Q: What does hybrid DFT (HSE06) give for C substituting for N (site 6 of 8) in Sc4GaAl3N8 in Cm (1 in 24)?
A: The lattice constant a is 11.27 Å, the lattice constant b is 3.370 Å, the lattice constant c is 11.29 Å, the mean distance from the doped site to its 4 nearest neighbours is 2.125 Å and the change in volume per atom is -0.048 %.

Task: estimate the DFT (r2SCAN) result for rhombohedral Ba6IrPt in R-3, no. 148.
Answer: lattice constant a 7.810 Å, lattice constant c 22.17 Å, density 5.153 g/cm³, mean distance to the nearest neighbour 3.088 Å and shortest distance between two atoms 3.076 Å

Q: What does hybrid DFT (HSE06) give for substitutional Sn on the As site in chalcopyrite MgSiAs2 (doped with 5% tin)?
A: The lattice constant a is 5.947 Å, the lattice constant c is 10.76 Å, the mean distance from the doped site to its 4 nearest neighbours is 2.692 Å and the change in volume per atom is 1.545 %.

Q: What does DFT (r2SCAN) give for substitutional Hf on the La site in tetragonal La4AgGa in P4/mcc, no. 124 (on 1 of 16 sublattice sites)?
A: The lattice constant a is 7.922 Å, the lattice constant c is 5.596 Å, the mean distance from the doped site to its 11 nearest neighbours is 3.419 Å and the change in volume per atom is -2.286 %.

Q: What does DFT (r2SCAN) give for substitutional vanadium on the Mo site (11-fold site) in monoclinic Mo3Al8 in C2/m, no. 12 (on 1 of 9 sublattice sites)?
A: The lattice constant a is 9.163 Å, the lattice constant b is 3.649 Å, the lattice constant c is 9.971 Å, the mean distance from the doped site to its 11 nearest neighbours is 2.729 Å and the change in volume per atom is -0.339 %.

Task: estimate the DFT (r2SCAN) result for Bi substituting for Al in Cu3Al in Pmmn (1 in 8).
Answer: lattice constant a 4.227 Å, lattice constant b 5.223 Å, lattice constant c 4.526 Å, mean distance from the doped site to its 12 nearest neighbours 2.720 Å and change in volume per atom 3.680 %

In the lab, HfB12 (Fm-3m) shows a = 7.377 Å.
Task: estimate the DFT (r2SCAN) result for cubic HfB12 in Fm-3m, no. 225.
Answer: lattice constant a 7.372 Å

Q: What does hybrid DFT (HSE06) give for monoclinic Sr2Nb2O7 in C2/m, no. 12?
A: The lattice constant a is 6.946 Å, the lattice constant b is 10.26 Å and the lattice constant c is 5.614 Å.

Task: estimate the DFT-PBEsol result for tetragonal Fe3CoNi in P4mm, no. 99.
Answer: lattice constant a 2.453 Å, lattice constant c 17.85 Å, density 8.819 g/cm³, mean distance to the nearest neighbour 2.449 Å and shortest distance between two atoms 2.437 Å

Task: estimate the DFT-PBEsol result for Pd substituting for Ni (site 2 of 3) in Y2Ni4GeSb3 in C222 (1 in 12).
Answer: lattice constant a 6.040 Å, lattice constant b 6.040 Å, lattice constant c 9.902 Å, mean distance from the doped site to its 4 nearest neighbours 2.607 Å and change in volume per atom 1.119 %

Q: What does DFT-PBEsol give for monoclinic Mn2FeNi2 in C2/m, no. 12?
A: The lattice constant a is 4.251 Å, the lattice constant b is 2.458 Å, the lattice constant c is 10.21 Å, the density is 8.899 g/cm³, the mean distance to the nearest neighbour is 2.422 Å and the mean distance from Fe to its 12 nearest neighbours is 2.470 Å.

Q: What does DFT (r2SCAN) give for cubic Cs4HF3 in Pm-3m, no. 221?
A: The lattice constant a is 6.066 Å.

Task: estimate the DFT (r2SCAN) result for C substituting for Ge (next to 2 Ge and 2 Si) in Sn3Ge4Si5 in Pm (1 in 8).
Answer: lattice constant a 7.031 Å, lattice constant b 4.024 Å, lattice constant c 9.924 Å, mean distance from the doped site to its 4 nearest neighbours 2.152 Å and change in volume per atom -4.226 %

Q: What does DFT (r2SCAN) give for substitutional Nb on the Ge site in monoclinic GeCu2O4 in C2/c, no. 15 (on 1 of 4 sublattice sites)?
A: The lattice constant a is 7.952 Å, the lattice constant b is 7.938 Å, the lattice constant c is 6.359 Å, the mean distance from the doped site to its 4 nearest neighbours is 1.862 Å and the change in volume per atom is 3.277 %.

Task: estimate the DFT (r2SCAN) result for substitutional Ga on the In site in tetragonal Au6In in P4/mmm, no. 123 (on 1 of 4 sublattice sites).
Answer: lattice constant a 4.028 Å, lattice constant c 8.279 Å, mean distance from the doped site to its 12 nearest neighbours 2.897 Å and change in volume per atom -0.895 %

Q: What does DFT (r2SCAN) give for substitutional Cd on the Na site in cubic Fr2NaRhF6 in Fm-3m, no. 225 (on 1 of 4 sublattice sites)?
A: The lattice constant a is 8.859 Å, the mean distance from the doped site to its 6 nearest neighbours is 2.305 Å and the change in volume per atom is -0.161 %.

In the lab, Na2ZnSn2S6 (Fdd2) shows a = 12.951, b = 23.58, c = 7.285 Å (293 K, diffraction, on the paper's own axes).
Q: What does hybrid DFT (HSE06) give for orthorhombic Na2ZnSn2S6 in Fdd2, no. 43?
A: The lattice constant a is 13.04 Å, the lattice constant b is 23.89 Å and the lattice constant c is 7.389 Å.

Task: estimate the DFT (r2SCAN) result for Cd substituting for P in Mg2PN3 in Cmc21 (25% Cd).
Answer: lattice constant a 9.834 Å, lattice constant b 5.677 Å, lattice constant c 5.013 Å, mean distance from the doped site to its 4 nearest neighbours 2.108 Å and change in volume per atom 8.156 %

Q: What does DFT (r2SCAN) give for substitutional Ti on the In site in wurtzite InAs in P6_3mc, no. 186 (on 1 of 18 sublattice sites)?
A: The lattice constant a is 4.305 Å, the lattice constant c is 7.073 Å, the mean distance from the doped site to its 4 nearest neighbours is 2.523 Å and the change in volume per atom is -0.329 %.

Experiment gives MoO2F2 (phase not stated) a density of 3.494 g/cm³ (298 K).
Task: estimate the r²SCAN+rVV10 result for orthorhombic MoO2F2 in Cmcm, no. 63.
Answer: lattice constant a 5.505 Å, lattice constant b 5.584 Å, lattice constant c 8.129 Å, density 4.412 g/cm³, mean distance to the nearest neighbour 1.774 Å and mean distance from Mo to its 6 nearest neighbours 1.935 Å

Q: What does DFT (r2SCAN) give for Ta substituting for Sn in rock-salt SnTe in Fm-3m (1 in 16)?
A: The lattice constant a is 6.332 Å, the mean distance from the doped site to its 6 nearest neighbours is 2.939 Å and the change in volume per atom is -1.817 %.

Q: What does DFT (r2SCAN) give for cubic ScAgZnAl in F-43m, no. 216?
A: The lattice constant a is 6.466 Å, the density is 6.024 g/cm³, the mean distance to the nearest neighbour is 2.800 Å and the shortest distance between two atoms is 2.800 Å.

Task: estimate the hybrid DFT (HSE06) result for orthorhombic MgMnSTe in Pmc2_1, no. 26.
Answer: lattice constant a 4.303 Å, lattice constant b 7.380 Å, lattice constant c 6.906 Å, density 3.618 g/cm³, mean distance to the nearest neighbour 2.540 Å and mean distance from Mn to its 4 nearest neighbours 2.630 Å

Q: What does DFT (r2SCAN) give for tetragonal SrZnSb2 in P4/nmm, no. 129?
A: The lattice constant a is 4.396 Å and the lattice constant c is 11.59 Å.

Task: estimate the DFT-PBEsol result for trigonal Co6CuAu11In12 in P31m, no. 157.
Answer: lattice constant a 7.633 Å and lattice constant c 10.92 Å

Q: What does hybrid DFT (HSE06) give for Ba2Ca2SbBiS in I4mm?
A: The lattice constant a is 5.268 Å, the lattice constant c is 18.12 Å, the density is 4.738 g/cm³, the mean distance to the nearest neighbour is 3.025 Å and the mean distance from Ba to its nearest neighbour is 3.140 Å.

Task: estimate the DFT-PBEsol result for MnFeIr2Co2Ga2 in P-4m2.
Answer: lattice constant a 4.142 Å and lattice constant c 5.841 Å

Q: What does DFT (r2SCAN) give for Mn substituting for Cr in CrOF3 in P41 (1 in 8)?
A: The lattice constant a is 5.143 Å, the lattice constant c is 8.871 Å, the mean distance from the doped site to its nearest neighbour is 1.605 Å and the change in volume per atom is -0.386 %.

Measurements on CeNiB4 (I4/mmm) find a = 7.626, c = 8.6 Å (298 K).
Q: What does DFT (r2SCAN) give for tetragonal CeNiB4 in I4/mmm, no. 139?
A: The lattice constant a is 7.599 Å and the lattice constant c is 8.572 Å.

Q: What does DFT-PBEsol give for orthorhombic In2AlAs3 in C222_1, no. 20?
A: The lattice constant a is 5.945 Å, the lattice constant b is 17.80 Å, the lattice constant c is 5.942 Å, the density is 5.084 g/cm³, the mean distance to the nearest neighbour is 2.519 Å and the shortest distance between two atoms is 2.464 Å.

Task: estimate the DFT (r2SCAN) result for Hg substituting for Cd in YbCdGe in P31m (1 in 9).
Answer: lattice constant a 7.266 Å, lattice constant c 4.370 Å, mean distance from the doped site to its 12 nearest neighbours 3.158 Å and change in volume per atom 0.091 %

Q: What does DFT (r2SCAN) give for monoclinic Y2Cr2C3 in C2/m, no. 12?
A: The lattice constant a is 10.38 Å, the lattice constant b is 3.377 Å, the lattice constant c is 5.546 Å, the density is 5.635 g/cm³, the mean distance to the nearest neighbour is 2.071 Å and the β of the conventional cell is 105.6 °.